Calculated properties

AM05 predicts that ScMn3S4 (scandium manganese sulfide) in R-3m has a magnetization M of 0.0 μ_B/atom. DFT (r2SCAN) predicts that V3Mn2ReCo3Pt3 in P-1 (+1.5% biaxial strain in the (100) plane) (remark: doubtful) has a magnetization M of 0.6 μ_B/atom. hybrid DFT (HSE06) predicts that Cr2PdTe6 (chromium palladium telluride) in P-31m (+1% uniaxial strain along [11-20], other dimensions held) has a magnetization M of 0.6 μ_B/atom. DFT (r2SCAN) gives CaEuFe4Si4 (calcium europium iron silicide) in Cmmm (remark: doubtful: it relaxed to a cell whose proportions differ from the given one's by over 8%) a magnetization M of 1.5 μ_B/atom. DFT (r2SCAN) gives Mg4Mn3S6Se in R3m (on the lattice of Mg4Hg3S6Se) a magnetization M of 1.1 μ_B/atom. PBEsol+SOC gives the Ti-Fe-Al compound TiFe2Al in P4/mmm (-0.75% biaxial strain in the (100) plane) a magnetization M of 0.1 μ_B/atom. Experiment gives unstrained TiFe2Al (phase not stated) a saturation moment per atom of 0.0275 μB (4.2 K). PBEsol+U+SOC predicts that zircon gadolinium orthovanadate (-2.4% uniaxial strain along [001]) has a magnetization M of 1.2 μ_B/atom. rVV10 predicts that V2Re2S3Te5 in P3m1 (on the lattice of Mo2Re2S3Te5) (remark: doubtful) has a magnetization M of 0.2 μ_B/atom. DFT (PBEsol) predicts that Ca4V3O10 (calcium vanadium oxide) in I4/mmm has a magnetization M of 0.0 μ_B/atom. TM predicts that Ni4P2O9 in Pnma has a magnetization M of 0.5 μ_B/atom. DFT (PBEsol) predicts that the Ta-Rh-Co compound TaRhCo4 in F-43m has a magnetization M of 0.9 μ_B/atom. DFT (LDA) gives the Mn-Fe-Pt-Ni compound MnFe3PtNi in Pmm2 (remark: doubtful) a magnetization M of 0.8 μ_B/atom. DFT (PBEsol) predicts that WTi3O8 (tungsten titanium oxide) in Immm (+1.2% biaxial strain in the (001) plane) has a magnetization M of 0.1 μ_B/atom. DFT (PBEsol) predicts that the Ta-Ir-Co compound TaIrCo4 in F-43m (+0.75% biaxial strain in the (001) plane) has a magnetization M of 0.9 μ_B/atom. DFT (PBEsol) predicts that MnZnGa4O8 (manganese zinc gallium oxide) in F-43m (+2% biaxial strain in the (111) plane) has a magnetization M of 0.4 μ_B/atom. hybrid DFT (HSE06) gives vanadium(IV) sulfide (VS2) in Pa-3 (spins parallel) a magnetization M of 1.0 μ_B/atom. hybrid DFT (HSE06) gives V2Bi5O12 (vanadium bismuth oxide) in C2/m (spins ferromagnetic) a magnetization M of 0.1 μ_B/atom. DFT (r2SCAN) predicts that KCuPS4 in I-4 has a magnetization M of 0.1 μ_B/atom. DFT (LDA) predicts that an atomically thin sheet of OsReO6 (osmium rhenium oxide) has a magnetization M of 0.1 μ_B/atom. HISS predicts that chromium titanium aluminium carbide (TiCr2AlC2) in P6_3/mmc (-1% uniaxial strain along [0001]) has a magnetization M of 0.8 μ_B/atom. DFT (PBEsol) gives iron platinum (FePt) in Amm2 a magnetization M of 1.6 μ_B/atom. In experiments on FePt (L1_0, P4/mmm), the saturation moment per atom is 1.7 μB (approximate value, magnetometry). PBEsol+SOC gives HNiOCl in Cm (spins parallel) a magnetization M of 0.5 μ_B/atom. hybrid DFT (HSE06) predicts that Ni3In in Pm-3m (+1.8% shear strain between [110] and [001]) has a magnetization M of 0.3 μ_B/atom. DFT (LDA) predicts that inverse Heusler Mn2CoGe (-2.25% biaxial strain in the (001) plane, other dimensions held) has a magnetization M of 0.7 μ_B/atom. As measured, unstrained Mn2CoGe (F-43m) has a saturation moment per atom of 0.7475 μB (polycrystal, 5 K, SQUID). HISS gives Ni8Al in I4/mmm a magnetization M of 0.6 μ_B/atom. DFT (PBEsol) predicts that LuMn4Cu3O12 (lutetium manganese copper oxide) in Im-3 (on the lattice of LuV4Cu3O12) has a magnetization M of 0.5 μ_B/atom. SCAN gives Fe7Ge (iron germanide) in I4/mmm a magnetization M of 2.3 μ_B/atom. DFT (r2SCAN) predicts that the Hf-Mn-Zn compound HfMn3Zn8 in P3m1 has a magnetization M of 0.8 μ_B/atom. HLE17 gives the Fe-Ir-Ga compound FeIr3Ga2 in P4/mmm a magnetization M of 0.7 μ_B/atom. HSEsol gives Ir2CoPdSi2 (iridium cobalt palladium silicide) in P3m1 (-1% biaxial strain in the (0001) plane) a magnetization M of 0.3 μ_B/atom. DFT (r2SCAN) predicts that manganous sulfate (MnSO4) in Cmcm (-1.2% biaxial strain in the (001) plane) has a magnetization M of 0.8 μ_B/atom. DFT (r2SCAN) gives C15 ZrFe2 in Fd-3m (on the lattice of NpFe2) (remark: doubtful: a control may not isolate what it is meant to, or may not be quite as described) a magnetization M of 1.2 μ_B/atom. Experimentally, ZrFe2 (Fd-3m) has a net moment of 1.15 μB/atom (at 4.2 K, from the saturation magnetisation, on a single crystal).